Calculated properties

According to rev-vdW-DF2, Sn₂OS (P4̄m2) has a mass per unit volume of 5.364 g cm⁻³, an average nearest-neighbor distance ⟨dNN⟩ of 2.520 Å, a lattice parameter along the a axis of 4.330 Å, a length of lattice vector c of 4.713 Å and an average Sn-site bond length (4 nearest neighbors) of 2.520 Å.

According to PBEsol, Cr₂NbN₃ (Immm) has a mass per unit volume of 7.182 g cm⁻³, an average nearest-neighbor distance ⟨dNN⟩ of 2.038 Å, a lattice parameter along the a axis of 3.010 Å, a lattice parameter b of 4.191 Å, a length of lattice vector c of 8.757 Å and an average Cr-site bond length (6 nearest neighbors) of 2.071 Å.

According to PBEsol, Sr₂HfTiO₆ (P4/mbm) has a mass per unit volume of 6.519 g cm⁻³, an average nearest-neighbor distance ⟨dNN⟩ of 2.111 Å, a lattice parameter along the a axis of 5.612 Å and a length of lattice vector c of 8.048 Å.

At the PBEsol level, PbHf₃C₃Sn (P3m1) (at a pressure of 6 GPa) shows a mass per unit volume of 10.50 g cm⁻³, an average nearest-neighbor distance ⟨dNN⟩ of 2.268 Å and an average Pb-site bond length (7 nearest neighbors) of 3.205 Å.

At the PBE level, PdPt₅ (P6̄m2) shows a mass per unit volume of 19.12 g cm⁻³, an average nearest-neighbor distance ⟨dNN⟩ of 2.761 Å, a lattice parameter along the a axis of 2.761 Å, a length of lattice vector c of 14.24 Å and an average Pt-site bond length (12 nearest neighbors) of 2.812 Å.

According to PBEsol, Ag₃NiAl₄ (R3) has a mass per unit volume of 6.723 g cm⁻³, an average nearest-neighbor distance ⟨dNN⟩ of 2.542 Å, a lattice parameter along the a axis of 7.077 Å, a length of lattice vector c of 8.373 Å and an average Ag-site bond length (13 nearest neighbors) of 2.844 Å.

According to r²SCAN, Mg₂TaSb₃O₁₂ (Cmm2) has a mass per unit volume of 6.429 g cm⁻³, an average nearest-neighbor distance ⟨dNN⟩ of 1.987 Å, a lattice parameter along the a axis of 6.626 Å, a lattice parameter b of 6.632 Å, a length of lattice vector c of 9.249 Å and an average Ta-site bond length (6 nearest neighbors) of 1.986 Å.

According to PBEsol, CoPt₂Si₆ (Immm) has a mass per unit volume of 7.770 g cm⁻³, an average nearest-neighbor distance ⟨dNN⟩ of 2.346 Å, a lattice parameter along the a axis of 3.919 Å, a lattice parameter b of 5.694 Å, a length of lattice vector c of 11.83 Å and an average Pt-site bond length (8 nearest neighbors) of 2.484 Å.

At the r²SCAN level, baddeleyite TiO₂ (at a pressure of 6 GPa) shows a mass per unit volume of 4.708 g cm⁻³, an average nearest-neighbor distance ⟨dNN⟩ of 1.906 Å and a shortest interatomic distance involving Ti of 1.865 Å. In experiments on TiO2 (akaogiite, P21/c) at ambient pressure, the density is 4.72 g/cm³.

At the PBE level, HfV2C2Si (P3m1) shows a mass per unit volume of 7.597 g cm⁻³, an average nearest-neighbor distance ⟨dNN⟩ of 2.188 Å, a lattice parameter along the a axis of 3.091 Å, a length of lattice vector c of 8.780 Å and a first-shell ⟨d⟩ at the V site of 2.101 Å.

At the PBE level, Na₃HfF₈ (Cmcm) shows a mass per unit volume of 3.416 g cm⁻³, an average nearest-neighbor distance ⟨dNN⟩ of 2.089 Å, a lattice parameter along the a axis of 7.534 Å and a length of lattice vector c of 7.126 Å.

According to PBE, zinc-blende SiSn has a mass per unit volume of 4.373 g cm⁻³, an average nearest-neighbor distance ⟨dNN⟩ of 2.626 Å, a lattice parameter along the a axis of 6.064 Å and an average Sn-site bond length (4 nearest neighbors) of 2.626 Å.

At the r²SCAN level, Ti₃Ta₃Al₂C₄ (P3m1) shows a mass per unit volume of 8.403 g cm⁻³, an average nearest-neighbor distance ⟨dNN⟩ of 2.259 Å, a lattice parameter along the a axis of 3.100 Å, a length of lattice vector c of 18.73 Å and a first-shell ⟨d⟩ at the Ta site of 2.190 Å.

According to r²SCAN, ZrSiO4 (P-6m2) has a mass per unit volume of 2.175 g cm⁻³, an average nearest-neighbor distance ⟨dNN⟩ of 1.700 Å, a lattice parameter along the a axis of 5.844 Å, a length of lattice vector c of 9.460 Å and an average Zr-site bond length (4 nearest neighbors) of 1.952 Å. In experiments on ZrSiO4 (phase not stated), the density is 4.7 g/cm³.

According to PBEsol, ceria (CeO₂) (Fm3̄m) (biaxially strained by +0.5% in the (001) plane) has a mass per unit volume of 7.219 g cm⁻³, an average nearest-neighbor distance ⟨dNN⟩ of 2.343 Å, a d_min(O–first shell) of 2.343 Å, a longest O bond length in the first coordination shell of 2.343 Å and a strain perpendicular to the (001) plane of -0.304 %. Experiment gives unstrained CeO2 (Fm-3m) a density of 7132 kg/m³ (296 K).

According to LDA, Hf₂ZrSiO₈ (Pmm2) has a mass per unit volume of 8.210 g cm⁻³, an average nearest-neighbor distance ⟨dNN⟩ of 1.970 Å, a lattice parameter along the a axis of 3.432 Å, a lattice parameter b of 3.443 Å, a length of lattice vector c of 10.34 Å and an average Si-site bond length (4 nearest neighbors) of 1.898 Å.

According to r²SCAN, TaVO₅ (P2/m) has a mass per unit volume of 6.476 g cm⁻³, an average nearest-neighbor distance ⟨dNN⟩ of 1.845 Å, a lattice parameter along the a axis of 6.160 Å, a lattice parameter b of 3.615 Å, a length of lattice vector c of 7.211 Å and a cell angle beta (conventional cell) of 95.00 degrees.

At the PBE level, CdV2GeO6 (R3) shows a mass per unit volume of 5.200 g cm⁻³, an average nearest-neighbor distance ⟨dNN⟩ of 1.924 Å, a lattice parameter along the a axis of 5.069 Å, a length of lattice vector c of 16.49 Å and a first-shell ⟨d⟩ at the V site of 1.919 Å.

According to PBEsol, ZrSnO₄ (P4̄m2) has a mass per unit volume of 6.672 g cm⁻³, an average nearest-neighbor distance ⟨dNN⟩ of 2.047 Å, a lattice parameter along the a axis of 3.577 Å, a length of lattice vector c of 5.329 Å and an average Sn-site bond length (8 nearest neighbors) of 2.251 Å.

According to PBE, ScBi₂FeO₆ (R3) has a mass per unit volume of 7.520 g cm⁻³, an average nearest-neighbor distance ⟨dNN⟩ of 2.071 Å, a lattice parameter along the a axis of 5.712 Å, a length of lattice vector c of 14.41 Å and an average Sc-site bond length (6 nearest neighbors) of 2.140 Å.

According to r²SCAN, C-type Y₂O₃ (biaxially strained by -1.2% in the (001) plane) has a mass per unit volume of 5.083 g cm⁻³, an average nearest-neighbor distance ⟨dNN⟩ of 2.240 Å, a d_min(Y–first shell) of 2.234 Å, a longest Y bond length in the first coordination shell of 2.334 Å and a strain perpendicular to the (001) plane of 1.196 %. Measurements on unstrained Y2O3 (Ia-3) find a density of 5.031 g/cm³ (theoretical density of full-dense solid).

At the PBEsol level, Mg₄GaSb (R3̄m) shows a mass per unit volume of 3.333 g cm⁻³, an average nearest-neighbor distance ⟨dNN⟩ of 2.741 Å, a lattice parameter along the a axis of 4.627 Å, a length of lattice vector c of 23.27 Å and a first-shell ⟨d⟩ at the Mg site of 2.997 Å.

At the r²SCAN level, beta-CrPO4 (Cmcm) (remark: not the ground state) shows a mass per unit volume of 3.952 g cm⁻³, an average nearest-neighbor distance ⟨dNN⟩ of 1.599 Å, a lattice parameter along the a axis of 5.169 Å, a lattice parameter b of 7.775 Å, a length of lattice vector c of 6.146 Å and an average P-site bond length (4 nearest neighbors) of 1.540 Å. Experiment gives CrPO4 (Cmcm) a = 5.165, b = 7.75, c = 6.131 Å (on the paper's own axes).

At the PBEsol level, InAlMgO₄ (R3m) shows a mass per unit volume of 4.872 g cm⁻³, an average nearest-neighbor distance ⟨dNN⟩ of 1.944 Å, a lattice parameter along the a axis of 3.285 Å, a length of lattice vector c of 25.17 Å and an average Mg-site bond length (4 nearest neighbors) of 1.968 Å.